First-principles data

## BiSbTe3, freestanding sheet, bilayer, parallel stacking, Te over Te
DFT (LDA) results
theoretical bandgap energy: 0.55 eV

## ZnSiO3 (C2/m)
revPBE results
volume: 10.0 Å³ per atom
measured: ZnSiO3 (C2/c): volume 11.05 Å³/atom (diffraction)

## GaSb, sheet, two layers, parallel, Sb over Sb
r2SCAN+D3(BJ) results
lattice constant a: 3.483 Å
mean nearest-neighbor separation: 2.750 Å
vertical distance between the top and bottom atoms: 15.27 Å
spacing d between monolayer centers in the bilayer: 9.547 Å

## AlInGaP3 (Pm), 1 + 1 superlattice
GFN1-xTB (tight binding) results
volume: 23.1 Å³ per atom

## Fe2CoNiB4 (Pm), periodic 1/1 multilayer
DFT-PBE results
net spin moment: 0.17 μ_B/atom

## GaSe, sheet, two layers, parallel, Se over Se
rVV10 results
ionization energy: 5.72 eV

## Pt2NiPdGe4 (Pm), periodic 1/1 multilayer
DFT-PBE results
formation energy from the elements: -0.41 eV atom⁻¹

## SrMgZnN2 (P2/m), periodic 1/1 multilayer
DFT-PBE results
theoretical bandgap energy: 1.04 eV

## Zr2NiPtGe2 (P-4m2), periodic 3/3 multilayer
DFT-PBEsol results
crystallographic density Dx: 9.003 g cm⁻³
mean nearest-neighbor separation: 2.579 Å
lattice constant a: 4.215 Å
lattice parameter c: 18.11 Å
mean Pt–neighbor distance (8 nearest neighbors): 2.637 Å
mean Ni–neighbor distance (8 nearest neighbors): 2.549 Å

## BaSrHfZrO6 (P4mm), periodic 1/1 multilayer
RPBE results
theoretical bandgap energy: 3.39 eV

## In2AsP (P-4m2)
PET-OMAD-S (machine-learned potential) results
volume: 26.8 Å³ per atom

## InGaSeS (Pm), 1 + 1 superlattice
HSE06@PBE results
theoretical bandgap energy: 1.43 eV

## ordered MnAs0.5P0.5 (Pmc21), periodic 1/1 multilayer
DFT-PBEsol results
mean As–neighbor distance (8 nearest neighbors): 2.469 Å

## CuTaO3 (R-3c)
SevenNet-0+D3(BJ) (machine-learned potential) results
C44: 78.10 GPa
Γ-point frequency of the computational cell's topmost phonon branch: 856.8 cm^-1
ν (Hill average): 0.374
longitudinal sound speed in the polycrystalline material: 5.851 km/s
polycrystalline transverse sound velocity: 2.626 km/s
Debye temperature (elastic): 394.9 K

## HfZrCl8 (P-1), 2 + 2 superlattice
MACE-MPA-0+D3(BJ) (machine-learned potential) results
volume: 28.1 Å³ per atom

## KNaH2O2 (Pm)
RPBE results
electron band mass: 0.56 m₀